Simulation summary

| Formula | Symmetry | System | experiment | Method | Remark | Result |
|---|---|---|---|---|---|---|
| HfZrS2Se2 | Cm | +2.25% uniaxial strain along [001], other dimensions held | - | PBE+D3(BJ) | - | calculated band gap Eg 0.50 eV |
| GeS | - | freestanding sheet, -1.2% in-plane biaxial strain | - | PBE | - | VBM depth below vacuum 5.01 eV |
| TaSi₃C₂Ge₂ | P3m1 | at p = 6 GPa | - | rVV10 | - | electronic DOS in a window of about ±0.2 eV centered on the Fermi energy 0.437 states/eV per atom |
| NaMnO₂ | P-1 | - | - | r2SCAN+rVV10 | - | net magnetic moment μ 0.00 μB/atom |
| ordered Ge₀.₅Si₀.₅O₂ | P-3m1 | - | - | HSE06@PBE | - | calculated band gap Eg 5.91 eV |
| Mg4CdNiO6 | P2/m | - | - | PET-OMat-S (machine-learned potential) | - | Hill shear modulus 92.95 GPa; VRH Young's modulus 230.0 GPa |
| ordered Si₀.₅Ge₀.₅ | P3m1 | - | - | optB88-vdW | - | c33 167.7 GPa; c44 46.41 GPa |
| SrCaZr2O6 | Pmm2 | - | - | PBE | - | enthalpy of formation -3.25 eV per atom |
| In₃Ga₂P₄As | R3m | - | - | LDA | - | enthalpy of formation -0.25 eV per atom |
| InGa₂AlSb₄ | Pmm2 | -1.5% strain along the [100] axis, no transverse cell relaxation | - | mBJ | - | calculated lowest direct band-gap energy E_dir 0.880 eV |
| Zr₂WVN₄ | Cm | - | - | r²SCAN | - | volume per atom 10.9 Å3/atom |
| PrBi₂O₄Br | P4/mmm | - | - | PBEsol | - | enthalpy of formation -2.00 eV per atom |
| γ-Nb₄N₃ | - | - | - | SevenNet-0 (machine-learned potential) | - | volume per atom 12.2 Å3/atom |
| NbVC | P3m1 | - | - | PBEsol | - | electronic DOS in a window of about ±0.2 eV centered on the Fermi energy 0.569 states/eV per atom; mean magnitude of the group velocity on the Fermi surface 2.245 10⁵ m/s |
| GeSb₂S₄ | - | freestanding sheet, -1.2% in-plane uniaxial strain perpendicular to the shortest lattice vector | - | r2SCAN+rVV10 | doubtful | VBM depth below vacuum 5.13 eV |
| Ca₅Ni₂Ag | I4/mcm | - | - | PBE | - | enthalpy of formation -0.19 eV per atom |
| Sc₂AlGaAs₄ | P4/mmm | - | - | PBEsol | - | calculated band gap Eg 0.00 eV |
| Na4RuPtSb4 | C2/m | - | - | MACE-MPA-0 (machine-learned potential) | - | volume per atom 25.8 Å3/atom |
| ordered CdS₀.₅Se₀.₅ | Amm2 | - | - | rVV10 | - | electronic DOS in a window of about ±0.2 eV centered on the Fermi energy 0.062 states/eV per atom |
| Fe₂S₂Se | - | freestanding sheet | - | HSE06 | not the ground state; doubtful: this k-mesh is coarse for a metal | workfunction 5.60 eV |
| Sc₄AlGaN₆ | C2/m | - | - | SevenNet-l3i5 (machine-learned potential) | - | bulk modulus K 199 GPa |
| cubic antiperovskite Mn₃ZnC | - | - | - | PBE | - | enthalpy of formation -0.07 eV per atom |
| ordered Ga₁.₅Al₀.₅O₃ | Cm | - | Ga1.5Al0.5O3 (alloy, monoclinic beta, C2/m): band gap = 5.15 eV (film, XPS energy loss onset) | PBE0@PBE | - | calculated lowest direct band-gap energy E_dir 5.014 eV |
| InScAl₂O₆ | P2₁/c | - | - | SevenNet-0+D3(BJ) (machine-learned potential) | - | lowest optical-branch frequency at the BZ center (negative for an imaginary mode) -58.94 cm^-1 |
| CdZn5O6 | Cm | -1.5% biaxial strain in the (010) plane | - | PBE | - | maximum first-shell O–neighbour separation r_max 2.191 angstrom; lattice strain Δd/d0 of the (010) planes 1.720 % |
| VSnS₄ | - | freestanding sheet, +2% in-plane biaxial strain | - | PBEsol | - | electronic DOS in a window of about ±0.2 eV centered on the Fermi energy 0.412 states/eV per atom; spin polarization P close to the Fermi level 56.57 %; highest spin moment of any atom 0.621 μB; strain-induced change in total energy 7.609 meV/atom; avg. in-plane σ2D (tension > 0) 1.657 N/m |
| Ru₂PtNi | P2/m | at p = 5 GPa | - | PBEsol | - | electronic DOS in a window of about ±0.2 eV centered on the Fermi energy 1.420 states/eV per atom; mean magnitude of the group velocity on the Fermi surface 3.181 10⁵ m/s |
| Ba3C | P63/mcm | +0.5% biaxial strain in the (0001) plane | - | RPBE | - | volume per atom 45.9 Å3/atom |
| AgNbO3 | Cmcm | +1% uniaxial strain along [001] | unstrained AgNbO3 (Pbcm): volume = 12.15 Å³/atom (292 K, diffraction) | PBEsol | - | volume per atom 11.9 Å3/atom |
| PdIn | R-3m | - | PdIn (Pm-3m): formation enthalpy = -122.8 kJ/mol (powder, 320 K, liquid-tin solution calorimetry) | r2SCAN+rVV10 | - | enthalpy of formation -0.44 eV per atom |
| HfWO₅ | I4mm | - | - | PBEsol | - | enthalpy of formation -2.59 eV per atom |
| ZrMoN₂ | P-6m2 | - | - | WC | - | volume per atom 12.7 Å3/atom |